* CsCl-type YCu: GGA-PBE lattice constant a 3.474 Å, density 6.039 g/cm³, mean distance to the nearest neighbour 3.008 Å; vs lab value: a = 3.477 Å (CsCl type)
* Ta₂NbVO₁₀ [Pm, no. 6], at 4.5 GPa: r²SCAN lattice constant a 3.882 Å, lattice constant b 3.752 Å, lattice constant c 12.62 Å, density 6.011 g/cm³, mean distance to the nearest neighbour 1.830 Å, shortest distance from O to its first shell of neighbours 1.602 Å
* ordered In₀.₄Ga₀.₆Sb [Imm2, no. 44], -2.4% uniaxial strain along [100]: r²SCAN lattice constant a 4.350 Å, lattice constant b 22.35 Å, lattice constant c 6.357 Å, density 5.630 g/cm³, mean distance to the nearest neighbour 2.684 Å, shortest distance from Ga to its first shell of neighbours 2.653 Å
* Ba2YGaTe5 [Cmc21]: DFT-LDA lattice constant a 4.418 Å, lattice constant b 19.81 Å, lattice constant c 13.74 Å, density 5.917 g/cm³, mean distance to the nearest neighbour 2.908 Å, shortest distance from Ga to its first shell of neighbours 2.575 Å; vs lab value: a = 4.441, b = 20.035, c = 14.053 Å (153 K, diffraction, on the paper's own axes)
* LaBiAl₂O₆ [P3̄m1, no. 164]: r²SCAN lattice constant a 3.620 Å, lattice constant c 11.61 Å, density 6.274 g/cm³, mean distance to the nearest neighbour 1.961 Å
* MoVS4 [P-6m2], +3% biaxial strain in the (0001) plane: PBE+D3(BJ) lattice constant a 3.238 Å, lattice constant c 11.70 Å, density 4.301 g/cm³, mean distance to the nearest neighbour 2.394 Å, shortest distance from V to its first shell of neighbours 2.369 Å, longest distance from V to its first shell of neighbours 2.369 Å
* Sr2RhO4 [I4/mmm], at 6 GPa: GGA-PBE lattice constant a 3.872 Å, lattice constant c 12.55 Å, density 6.038 g/cm³, mean distance to the nearest neighbour 2.099 Å, shortest distance from Rh to its first shell of neighbours 1.936 Å, longest distance from Rh to its first shell of neighbours 2.049 Å; vs lab value: Sr2RhO4 (K2NiF4 type, I4/mmm) at ambient pressure: a = 3.85, c = 12.9 Å (sample not phase-pure, X-ray diffraction)
* beta-Sn, -1.6% uniaxial strain along [110]: GGA-PBE lattice constant a 5.904 Å, lattice constant c 3.238 Å, density 6.987 g/cm³, mean distance to the nearest neighbour 3.061 Å, shortest distance from Sn to its first shell of neighbours 3.061 Å, longest distance from Sn to its first shell of neighbours 3.238 Å; vs lab value: unstrained Sn (beta, tetragonal, I41/amd): a = 5.831, c = 3.182 Å; unstrained Sn (body-centred tetragonal, I41/amd): density = 7.28 g/cm³
* Er2CoGa8 [P4/mmm]: GGA-PBE lattice constant a 4.222 Å, lattice constant c 11.07 Å; vs lab value: a = 4.21 Å (powder X-ray diffraction)
* TiHfCN [R3m, no. 160]: GGA-PBEsol lattice constant a 3.126 Å, lattice constant c 15.25 Å, density 9.744 g/cm³, mean distance to the nearest neighbour 2.187 Å, shortest distance from Hf to its first shell of neighbours 2.240 Å, longest distance from Hf to its first shell of neighbours 2.244 Å
* CoNi₃ [R3̄m, no. 166], -1.5% uniaxial strain along [0001]: GGA-PBEsol lattice constant a 2.452 Å, lattice constant c 23.69 Å, density 9.490 g/cm³, mean distance to the nearest neighbour 2.424 Å, shortest distance from Co to its first shell of neighbours 2.419 Å, longest distance from Co to its first shell of neighbours 2.452 Å
* HfNiB₄ [Pbam, no. 55]: GGA-PBE lattice constant a 5.768 Å, lattice constant b 11.19 Å, lattice constant c 3.268 Å
* Mg₂Ni₃Ga [R3̄m, no. 166]: GGA-PBEsol lattice constant a 4.958 Å, lattice constant c 11.37 Å, density 6.060 g/cm³, mean distance to the nearest neighbour 2.510 Å, shortest distance from Ni to its first shell of neighbours 2.374 Å, longest distance from Ni to its first shell of neighbours 2.849 Å
* NbTi₃Si₂Ge₂ [Pmmm, no. 47], +2.25% uniaxial strain along [010]: GGA-PBEsol lattice constant a 3.602 Å, lattice constant b 4.585 Å, lattice constant c 7.462 Å, density 5.901 g/cm³, mean distance to the nearest neighbour 2.585 Å, shortest distance from Si to its first shell of neighbours 2.592 Å
* rock-salt NaF [Fm-3m]: r²SCAN lattice constant a 4.571 Å, density 2.919 g/cm³, mean distance to the nearest neighbour 2.286 Å, shortest distance from Na to its first shell of neighbours 2.286 Å, longest distance from Na to its first shell of neighbours 2.286 Å; vs lab value: a = 4.62 Å (cubic), density = 2.79 g/cm³ (cubic, single crystal, 298 K)
* CsFe₂SiAs [I4mm, no. 107], no spin: GGA-PBEsol lattice constant a 3.973 Å, lattice constant c 13.84 Å, density 5.286 g/cm³, mean distance to the nearest neighbour 2.518 Å
* W₂MoNbSe₈ [P3m1, no. 156], at 4 GPa: rev-vdW-DF2 lattice constant a 3.294 Å, lattice constant c 24.86 Å, density 8.444 g/cm³, mean distance to the nearest neighbour 2.543 Å
* orthorhombic KNbO₃: GGA-PBEsol lattice constant a 3.962 Å, lattice constant b 5.679 Å, lattice constant c 5.696 Å, density 4.665 g/cm³, mean distance to the nearest neighbour 2.077 Å, shortest distance from O to its first shell of neighbours 1.886 Å; vs lab value: a = 3.973 Å (orthorhombic perovskite, ceramic, 300 K, powder XRD, on the paper's own axes), density = 4.621 g/cm³ (orthorhombic, single crystal)
* Ta5NbV2C8 [P2/m], +0.5% uniaxial strain along [100]: r²SCAN lattice constant a 6.256 Å, lattice constant b 3.120 Å, lattice constant c 8.789 Å, density 11.57 g/cm³, mean distance to the nearest neighbour 2.185 Å, shortest distance from Nb to its first shell of neighbours 2.206 Å
* ordered CuGa₀.₅Al₀.₅O₂ [C2/m, no. 12]: GGA-PBE lattice constant a 11.61 Å, lattice constant b 2.945 Å, lattice constant c 5.119 Å, density 5.523 g/cm³, mean distance to the nearest neighbour 1.897 Å, β of the conventional cell 98.44 °
* Li₈HfO₆ [R3̄, no. 148]: GGA-PBEsol lattice constant a 5.441 Å, lattice constant c 15.33 Å, density 4.181 g/cm³, mean distance to the nearest neighbour 1.926 Å
* CsMnSn₃O₈ [Pc, no. 7]: PBE+U lattice constant a 10.65 Å, lattice constant b 3.263 Å, lattice constant c 14.98 Å, β of the conventional cell 134.6 °
* Er₃NiSi₃ [C2/m, no. 12]: GGA-PBE lattice constant a 10.26 Å, lattice constant b 4.161 Å, lattice constant c 13.42 Å, β of the conventional cell 110.5 °
* Janus SnSSe [P3m1, no. 156], +0.5% biaxial strain in the (0001) plane: PBE+D3(BJ) lattice constant a 3.772 Å, lattice constant c 5.879 Å, density 5.265 g/cm³, mean distance to the nearest neighbour 2.649 Å, shortest distance from Sn to its first shell of neighbours 2.620 Å, longest distance from Sn to its first shell of neighbours 2.705 Å